{"compound": "rocksalt LaN", "system": "P = 6 GPa", "method": "MACE-MPA-0 (machine-learned potential)", "atomic volume [Å³/atom]": 17.8, "lab value": "LaN (Fm-3m) at ambient pressure: volume 18.50 Å³/atom (diffraction)"}